Simulation summary

CaNi2GeAs (I4mm, No. 107) was studied in r2SCAN, where its electrical resistivity at 300 K equals 29.5 micro-ohm cm.
the Th2NbB6C3(11-21) surface (P6/mmm, No. 191) was studied in PBEsol, where its γ_surf equals 2.10 J/m².
TaMn2B4 (Immm, No. 71) was studied in PBEsol+DMFT at 600 K with a fixed double counting, where its smaller of the magnetic-ion shares of the valence and conduction band edge states in DMFT, taken as 0 when no gap exists or a wide band sets it equals 0.00 %.
In the lab, Al2O3 (R-3c) shows a volume of 8.49 Å³/atom (298 K, diffraction). Al2O3 (Cmc21) was studied in r2SCAN, where its volume per atom equals 13.1 Å3/atom.
BaSm2Te4 (Pnma, No. 62) was studied in HSE06 (remark: 4f levels left out), where its computed band-gap energy equals 1.34 eV.
EuAuGa (Pnma) was studied in r2SCAN, where its volume per atom equals 22.4 Å3/atom.
DyCoGa5 (P4/mmm, No. 123) was studied in r2SCAN, where its calculated density equals 8.04 g cm⁻³, its energy relative to competing phases equals -4 meV/atom and its density of states at the Fermi energy equals 0.25 per eV per atom.
Within HSE06, double perovskite Sr2InOsO6 is found to have a computed band-gap energy of 2.50 eV.
Ba4P2O (Pbca) (no spin) was studied in r2SCAN, where its volume per atom equals 32.0 Å3/atom.
AgCd2InS4 (Pmn2_1, No. 31) was studied in r2SCAN+rVV10, where its computed min. direct gap equals 1.22 eV.
Within r2SCAN, MgZr4O9 (C2/m) is found to have a modulus of elasticity in shear of 75 GPa and a modulus of elasticity in tension of 197 GPa.
B2 TiBe was studied in r2SCAN, where its modulus of elasticity in shear equals 83 GPa and its modulus of elasticity in tension equals 205 GPa.
The (321) surface of Fe2Be (I4/mcm) was studied in r2SCAN, where its γ_surf equals 2.68 J/m².
Within r2SCAN, Hf2Fe3Si (P6_3/mmc, No. 194) is found to have a highest magnetic moment on any atom of 2.09 Bohr magnetons, a saturation magnetic polarisation Js of 0.61 T, a magnitude of the spin polarization at the Fermi level of 15 % and a min(E_non-FM) − EFM of 10 meV per magnetic atom.
Ba2CaP2 (Ibam, No. 72) was studied in r2SCAN+rVV10, where its modulus of elasticity in shear equals 16 GPa and its modulus of elasticity in tension equals 42 GPa.
Within r2SCAN, Mn2Sn (P6_3/mmc, No. 194) is found to have a bulk modulus B0 of 69 GPa.